DFT results

monoclinic InB3P4 in Cm
functional: DFT-r2SCAN
mean distance from the P site to its first shell of neighbours: 2.021 Å

monoclinic PdSnTe4 (palladium tin telluride) in C2/m, in the unit cell of PdSnSe4
functional: r2SCAN+SOC
density of states within about 0.2 eV of the Fermi level: 0.474 states/eV per atom

tetragonal SrPb2SnO (strontium lead tin oxide) in P4/mmm
functional: DFT (LDA)
shear modulus (Hill average): 32.35 GPa
Young's modulus (Hill average): 82.46 GPa
elastic constant C11: 114.3 GPa
elastic constant C12: 29.62 GPa
elastic constant C13: 31.47 GPa
elastic constant C33: 136.6 GPa

hexagonal ordered Ba0.5Ca0.5Se in P63/mmc
functional: N12
computed smallest direct gap: 2.430 eV

tetragonal intermetallic Ta8Al in I4/mmm, +1% (001) biaxial strain
functional: DFT-HSE06
volume: 18.0 Å³ per atom

orthorhombic Rb2TeS2 in Cmc21
functional: DFT-r2SCAN
lattice constant a: 7.719 Å
lattice constant b: 10.80 Å
lattice constant c: 7.906 Å
density: 3.655 g/cm³
mean distance to the nearest neighbour: 2.820 Å
shortest distance from Rb to its first shell of neighbours: 3.403 Å

skippenite (Bi2Se2Te) in R-3m
functional: B1WC
computed smallest direct gap: 1.330 eV
expt.: Bi2Se2Te (alloy, R-3m): band gap = 0.25 eV (ARPES at 10-80 K)

InAlGa2Sb4 in I-4
functional: DFT-r2SCAN
energy of formation: -0.24 eV per atom

tetragonal CaAgPO4 in I-4
functional: AFQMC
cohesive energy: 5.065 eV/atom

Fr6H2Br3Cl in Cm
functional: PBE0+SOC
energy of mixing from Fr3HCl2 and Fr3HBr2 in the P-3m1 structure: 1.209 meV/atom

tetragonal intermetallic Ba4MgSn in P4/mmm
functional: SevenNet-0 (machine-learned potential)
volume: 49.3 Å³ per atom

Nb3Ru4Cu in I4/mmm, -3.6% biaxial strain in the (001) plane
functional: DFT-PBEsol
remark: doubtful
density of states within about 0.2 eV of the Fermi level: 0.421 states/eV per atom